Computed values

crystal; space group; system; method; remark; average volume per atom [Å3/atom]; experimental value
C4H9PO4S; Pc, no. 7; -; r²SCAN+D3(BJ); -; 11; -
ilmenite-type zinc metasilicate; -; (10-10)-plane biaxial strain: +2%; PBEsol; -; 9; unstrained ZnSiO3 (C2/c): volume = 11.05 Å³/atom (diffraction)
Au-Ni-In-Sn compound AuNi2InSn4; P-3m1, no. 164; -; MACE-MPA-0 (machine-learned potential); -; 21; -
Cd2Mg4Se3Te3; P3m1, no. 156; -; PET-OMat-S (machine-learned potential); -; 31; -
Y6Bi5S (yttrium bismuth sulfide); C2/m, no. 12; -; PBEsol; -; 29; -
ZrTiPt2Si2 (zirconium titanium platinum silicide); R3m, no. 160; -; LDA; -; 17; -
tetrafluoromethane; C2/c, no. 15; at a pressure of 8 GPa; vdW-DF-C09; -; 9; CF4 (C2/c) at ambient pressure: volume = 13.28 Å³/atom (diffraction)
CrFe3Te4 (chromium iron telluride); P-43m, no. 215; (001)-plane biaxial strain: -2%; r²SCAN; doubtful; 25; -
monteponite (cadmium(II) oxide); -; (001)-plane biaxial strain: +1.6%; PET-OMat-S (machine-learned potential); -; 14; unstrained CdO (Fm-3m): volume = 12.94 Å³/atom (diffraction)
Sc5Al3; I4/mcm; -; r²SCAN; -; 21; -
Fe-Pd-Pt-Ni compound Fe2Pd3Pt2Ni; Pmm2, no. 25; -; r²SCAN; -; 14; -
Co4Ga3Ge (cobalt gallium germanide); R-3m, no. 166; -; MACE-MPA-0 (machine-learned potential); -; 12; -
Sc-Hf-Bi compound ScHfBi; I4/mmm, no. 139; -; optPBE-vdW; -; 24; -
WHf2Si2C5; R3m; -; r²SCAN; -; 13; -
CdSnZnSe3 (cadmium tin zinc selenide); P3m1, no. 156; -; r²SCAN; -; 23; -
rock-salt scandium monoselenide; Fm-3m, no. 225; (111)-plane biaxial strain: -4.5%; SevenNet-0 (machine-learned potential); -; 20; unstrained ScSe (Fm-3m): volume = 20.09 Å³/atom (diffraction)
C2Nb2SiTa2; R3m, no. 160; (0001)-plane biaxial strain: +2.4%; r²SCAN; -; 14; -
Y2GaAlN4 (yttrium gallium aluminum nitride); C2/m, no. 12; -; PET-OMAD-S (machine-learned potential); -; 11; -
Ba3ScAlO6 (barium scandium aluminum oxide); I4mm, no. 107; -; rigid-ion Morse (force field); -; 16; -
BaClF; P4/nmm, no. 129; -; PET-OMAD-S+D3(BJ) (machine-learned potential); -; 22; volume = 23.25 Å³/atom (diffraction)
Bi2O6Te; Aea2, no. 41; (001)-plane biaxial strain: +1.5%; SevenNet-l3i5 (machine-learned potential); -; 14; -
Co2Ni3Pt5Cu6; P1; P1 order with 59% unlike pairs; EAM (force field); -; 12; -
NbMoW4CN5; Pm; -; r²SCAN+rVV10; -; 10; -
CaIrO3-type zinc metagermanate; -; -; r²SCAN; -; 9; -
Br2C4F6Te; C2/c, no. 15; at a pressure of 6 GPa; HSE06+D3; -; 14; -
Sc3Cu2Zn; P4/mmm; -; r²SCAN+SOC; -; 17; -
HgCdTeSe; P4/mmm; -; PET-OMat-S (machine-learned potential); -; 27; -
AlGa4NP4; R3m, no. 160; (0001)-plane biaxial strain: -4.5%; PBEsol; -; 17; -
Ge2H2S3; R-3, no. 148; at a pressure of 4.5 GPa; HSE06+D3; -; 17; -
Ti-W-Al compound TiW2Al6; C222, no. 21; -; r²SCAN; -; 16; -
C4H5NO4Te; P-1, no. 2; -; HSE06+D3(BJ); doubtful: it relaxed to a cell whose proportions differ from the given one's by over 8%; 11; -
CuGaSe4Si; Ama2, no. 40; -; PET-OMat-S (machine-learned potential); -; 24; -